Simulation summary

[DFT-r2SCAN] C₆GeSi₅ (P4̄m2): shear modulus (Hill average) = 196.1 GPa, Young's modulus (Hill average) = 454.0 GPa, elastic constant C11 = 518.5 GPa, elastic constant C12 = 14.68 GPa, elastic constant C13 = 130.9 GPa
[DFT-HSE06] Al₂O₄Zn spinel (Fd3̄m), +3% shear strain between [001] and [110]: theoretical band gap = 5.81 eV
[PBEsol+SOC] rock salt CoO (Fm3̄m), -1.6% biaxial strain in the (110) plane (remark: not the ground state): density of states within about 0.2 eV of the Fermi level = 1.873 states/eV per atom, largest spin moment on one atom = 2.375 μB, largest orbital moment on one atom, in size = 0.191 μB; vs measured: unstrained CoO (Fm-3m): ordered moment = 3.98 μB (for Co)
[r2SCAN+D3(BJ)] Mo₄S₆SeTe (Pm): theoretical band gap = 0.51 eV
[MACE-MPA-0 (machine-learned potential)] As₂CuNa₅ (R3̄m): shear modulus (Hill average) = 10.30 GPa, Young's modulus (Hill average) = 27.72 GPa, elastic constant C11 = 55.60 GPa, elastic constant C12 = 23.82 GPa, elastic constant C13 = 10.25 GPa, elastic constant C33 = 68.96 GPa
[DFT-PBEsol] hexagonal CrSi₂: volume = 11.6 Å³/atom; vs measured: volume = 12.02 Å³/atom (diffraction)
[OFR2] Sn₂Sr (C2/m): density of states within about 0.4 eV of the Fermi level = 0.128 states/eV per atom
[r2SCAN+D3(BJ)] CTe2 (Pbcn), +0.8% biaxial strain in the (001) plane (remark: doubtful): mean electron effective mass = 0.74 m_e
[DFT-PBEsol] Au₆Pd₂SbSn₃ (Pmm2), on the lattice of Ni6Pd2Sn3Sb: theoretical band gap = 0.00 eV
[DFT-PBEsol] Ti5Ni6Al (Immm) (remark: without LO-TO splitting): highest zone-center phonon frequency = 363 cm-1
[DFT-PBEsol] AuCuK₂Te₂ (C2/m): onset of strong absorption (10 per μm) = 1.545 eV, reflectance at 589 nm = 19.34 %, refractive index at 589 nm = 2.243, extinction coefficient at 589 nm = 0.778, refractive index at 193 nm = 1.203, extinction coefficient at 193 nm = 1.351
[MS1] CrVO4-type GaO₄P (Cmcm): formation energy = -2.16 eV/atom; vs measured: GaO4P (trigonal, P3121): formation enthalpy = -1413 kJ/mol
[EAM (force field)] Al₃PtTi₂ (P6₃/mmc), +1% biaxial strain in the (0001) plane: energy relative to the unstrained cell = 0.948 meV/atom, mean in-plane stress, positive in tension = 0.889 GPa
[DFT-r2SCAN] SrB6 (Pm-3m): bulk modulus = 153 GPa
[DFT-PBEsol] B4P2NSb (P3m1): density of states within about 0.2 eV of the Fermi level = 0.167 states/eV per atom
[DFT-r2SCAN] AgInSe₂ (P4̄2₁m): theoretical band gap = 0.00 eV; vs measured: AgInSe2 (I-42d): band gap = 1.2 eV
[DFT-PBEsol] Cd₂Pt₆Si (C2/m): lowest optical phonon at the zone centre (negative if imaginary) = 49.10 cm⁻¹
[DFT-HSE06] Mo₃NbSSe₇ (P3m1) (remark: doubtful: it includes the strain energy of another functional's geometry): formation energy = -0.78 eV/atom
[DFT (LDA)] ClCoF (P2₁/m), spins up-down-up-down: net magnetic moment = 0.00 μB/atom
[DFT-HSE06] In₄SSe (R3̄m), at 2 GPa: theoretical band gap = 0.00 eV
[DFT-r2SCAN] D03 Fe₃Ge: net magnetic moment = 1.68 μB/atom; vs measured: saturation moment per atom = 1.323 μB (saturation magnetisation)
[DFT-HSE06] Mg₂SnTe₄ (I4̄2m): formation energy = -0.64 eV/atom
[SevenNet-0 (machine-learned potential)] Cr₄N₃ (I4/mmm): bulk modulus = 274 GPa
[DFT-PBEsol] FeCoZn (P3m1): net magnetic moment = 1.09 μB/atom